First-principles data

TaMoSeTe$_{3}$, nanosheet by DFT-LDA (remark: doubtful) => electron work function 5.29 eV
ScSbSe$_{2}$Te, nanosheet by PW91 => calculated smallest direct gap 1.327 eV
trigonal Se (space group P3221), -2% biaxial strain in the (0001) plane by PBE+D3(BJ) => strain along the (0001) plane normal 1.161 %
In$_{2}$AsP (space group P3m1, no. 156), +2% biaxial strain in the (0001) plane by AM05 => calculated VBM–CBM gap 0.00 eV
rock-salt scandium(III) nitride (space group Fm$\bar{3}$m, no. 225) by r²SCAN+SOC => cell volume per atom 11.4 Å3/atom [lab value: volume = 10.94 Å³/atom (diffraction)]
NbWHf2O8 (space group Immm, #71) by GGA-PBEsol => E$_{f}$ -2.80 eV atom⁻¹
GaAlNAs (space group P3m1) by GGA-PBEsol => density 4.678 g/cm3, average nearest-neighbor distance 2.060 Å, unit-cell parameter a 3.565 Å, c 5.989 Å, average of the 4 shortest interatomic distances from the As site 2.374 Å
Cs$_{2}$CuInCl$_{6}$ (space group P$\bar{3}$m1, no. 164) by GGA-PBEsol (remark: doubtful) => hole effective mass (harmonic mean over directions) 6.223 m_e
CsCl-type CsBr (space group Pm-3m) by GGA-PBEsol => cell volume per atom 38.3 Å3/atom
Ir$_{3}$Si (space group Pm$\bar{3}$m, no. 221) by SevenNet-l3i5 (machine-learned potential) => E$_{f}$ -0.21 eV atom⁻¹ [lab value: Ir3Si (I4/mcm): formation enthalpy = -36.7 kcal/mol, or -0.398 eV/atom (298 K)]
wurtzite boron nitride, -1% uniaxial strain along [0001] by GGA-PBEsol => average strain perpendicular to the loading direction 0.060 %
PdAuAgBi (space group R-3m) by GGA-PBE => density 13.00 g/cm3, average nearest-neighbor distance 2.935 Å, unit-cell parameter a 4.806 Å, c 23.77 Å, average of the 8 shortest interatomic distances from the Bi site 2.952 Å